{"formula": "ordered Zr0.5Ti0.5GeSi", "sg": "F222, #22", "xc": "r2SCAN", "cell volume per atom [Å^3/atom]": 16.2}
{"formula": "H4Pb2CuO4Cl2", "sg": "P4mm", "xc": "SevenNet-0 (machine-learned potential)", "cell volume per atom [Å^3/atom]": 15.3, "expt.": "volume 14.63 Å³/atom (diffraction)"}